DFT results

Compound & Space group & System & Theory & Result & expt. \\
\hline
MnPtSb & No. 216 & - & PBEsol & volume 19.3 Å³ per atom & volume = 19.86 Å³/atom (diffraction) \\
MnP2SnSe6 & - & sheet & PBE & ionization potential 4.77 eV & - \\